Simulation summary

We ran vdW-DF-cx on Pb2NbSnO6 in Pmm2 and found that its density of states N(E) averaged over approximately EF ± 0.2 eV is 0.129 states/eV per atom.
When B2 AuTi in Pm-3m is calculated with AM05, the density of states N(E) averaged over approximately EF ± 0.2 eV is 1.713 states/eV per atom and the average Fermi velocity is 2.714 10⁵ m/s.
We ran rSCAN on Re2SeTe3 in P3m1 and found that its density of states N(E) averaged over approximately EF ± 0.2 eV is 0.455 states/eV per atom, its spin polarisation in the vicinity of the Fermi level is 65.01 % and its maximum site-projected spin moment is 0.992 μB.
We ran rev-vdW-DF2 on the copper tin oxide CuSnO2 in P4mm and found that its density of states N(E) averaged over approximately EF ± 0.2 eV is 0.302 states/eV per atom and its average Fermi velocity is 4.319 10⁵ m/s.
When SnHf2CGe2 in P3m1 is calculated with PBE+SOC, the density of states N(E) averaged over approximately EF ± 0.2 eV is 0.509 states/eV per atom.
We ran DFT (PBE) on intermetallic PtNi3 in P2/m (at 8 GPa) and found that its density of states N(E) averaged over approximately EF ± 0.2 eV is 1.381 states/eV per atom, its average Fermi velocity is 2.777 10⁵ m/s, its spin polarisation in the vicinity of the Fermi level is -52.00 % and its maximum site-projected spin moment is 0.675 μB.
Measurements on RuSrO3 (perovskite, Pnma) find an ordered moment of 1.4 μB (for Ru, neutron diffraction). When cubic RuSrO3 is calculated with DFT (r2SCAN), the density of states N(E) averaged over approximately EF ± 0.2 eV is 0.239 states/eV per atom, the spin polarisation in the vicinity of the Fermi level is -63.75 % and the maximum site-projected spin moment is 1.508 μB.
When intermetallic HfZr3 in P6_3/mmc (biaxially strained by +1.6% in the (0001) plane, cell otherwise fixed) is calculated with BLYP, the density of states N(E) averaged over approximately EF ± 0.2 eV is 0.952 states/eV per atom.
We ran LAK on InGa2N2Bi in P3m1 and found that its density of states N(E) averaged over approximately EF ± 0.2 eV is 0.180 states/eV per atom.
Experimentally, CuAl2 (I4/mcm) has a shear modulus of 41.4 GPa (4.2 K, ultrasonic pulse-echo). Experimentally, CuAl2 (theta phase, I4/mcm) has a Young's modulus of 109.9 GPa (4.2 K, pulse-echo-overlap ultrasound). We ran DFT (PBEsol) on intermetallic CuAl2 in I4/mmm and found that its density of states N(E) averaged over approximately EF ± 0.2 eV is 0.364 states/eV per atom, its average Fermi velocity is 11.43 10⁵ m/s, its arithmetic mean of the Voigt and Reuss shear moduli is 21.03 GPa, its Young's modulus (Voigt–Reuss–Hill average) is 59.13 GPa, its elastic tensor component C11 is 152.1 GPa and its elastic tensor component C12 is 95.31 GPa.
We ran DFT (PBEsol) on intermetallic Pd2PtNi5 in Cmmm (in the Fe2PtNi5 lattice) and found that its density of states N(E) averaged over approximately EF ± 0.2 eV is 1.504 states/eV per atom, its spin polarisation in the vicinity of the Fermi level is -66.10 % and its maximum site-projected spin moment is 0.660 μB.
We ran DFT (PBE) on intermetallic WRe in Pm-3m (at 16 GPa) and found that its density of states N(E) averaged over approximately EF ± 0.2 eV is 0.836 states/eV per atom.
When SnSeTe in P3m1 (on the lattice of PtSeTe) is calculated with PBE+D3(BJ), the density of states N(E) averaged over approximately EF ± 0.2 eV is 0.373 states/eV per atom, the average Fermi velocity is 9.569 10⁵ m/s, the elastic tensor component C11 is 178.1 GPa, the elastic tensor component C12 is 112.5 GPa, the elastic tensor component C13 is 149.8 GPa and the elastic tensor component C33 is 137.6 GPa.
When intermetallic CaIn2 in P6_3/mmc ((0001) biaxial strain, ε = +1.2%) is calculated with revTPSS, the density of states N(E) averaged over approximately EF ± 0.2 eV is 0.182 states/eV per atom.
We ran DFT (r2SCAN) on C54 TiSi2 (biaxially strained by +1.5% in the (001) plane, cell otherwise fixed) and found that its density of states N(E) averaged over approximately EF ± 0.2 eV is 0.345 states/eV per atom.
We ran DFT (r2SCAN) on B20 NiSi in P2_13 and found that its density of states N(E) averaged over approximately EF ± 0.2 eV is 0.308 states/eV per atom.
Experiment gives Fe2Zr (Fd-3m) an ordered moment of 2.11 μB (for Fe, leaving out a diffuse negative magnetisation, at 4.2 K, by polarised neutron diffraction, on a single crystal). We ran optB88-vdW on C15 Fe2Zr in Fd-3m (under uniaxial strain of -2.25% in the [110] direction, other dimensions fixed) and found that its density of states N(E) averaged over approximately EF ± 0.2 eV is 1.135 states/eV per atom, its spin polarisation in the vicinity of the Fermi level is -17.80 % and its maximum site-projected spin moment is 1.570 μB.
We ran DFT (LDA) on alpha′-Ag3In in Pm-3m (remark: doubtful) and found that its density of states N(E) averaged over approximately EF ± 0.2 eV is 0.284 states/eV per atom.
We ran DFT (PBEsol) on intermetallic Na2MgZn in P6_3/mmc (in the Na2MgCd lattice) and found that its density of states N(E) averaged over approximately EF ± 0.2 eV is 0.500 states/eV per atom.
We ran AM05 on the platinum palladium germanide PtPdGe2 in Pmn2_1 (under uniaxial strain of +2% in the [100] direction, other dimensions fixed) and found that its density of states N(E) averaged over approximately EF ± 0.2 eV is 0.298 states/eV per atom.
When MgGePAs in R3m is calculated with DFT (PBE), the density of states N(E) averaged over approximately EF ± 0.2 eV is 0.342 states/eV per atom.
We ran LAK on ReMoS2Se2 in R3m and found that its density of states N(E) averaged over approximately EF ± 0.2 eV is 0.467 states/eV per atom.
We ran DFT (PBE) on a sheet of VSnSe4 (-0.75% biaxial strain in its plane) and found that its density of states N(E) averaged over approximately EF ± 0.2 eV is 0.502 states/eV per atom, its spin polarisation in the vicinity of the Fermi level is 65.23 %, its maximum site-projected spin moment is 0.993 μB, its total energy per atom referenced to zero strain is 1.225 meV per atom and its mean normal membrane stress (tension positive) is -0.570 N/m.
We ran DFT (PBEsol) on intermetallic TiTaMo2 in P4/mmm and found that its density of states N(E) averaged over approximately EF ± 0.2 eV is 1.208 states/eV per atom, its average Fermi velocity is 4.602 10⁵ m/s, its direction-averaged Drude plasma frequency is 7.814 eV, its Drude ħω_p (ab-plane component) is 7.808 eV, its c-axis unscreened plasma energy is 7.827 eV and its orientationally averaged ρλ figure of merit is 4.887 10⁻¹⁶ Ω m².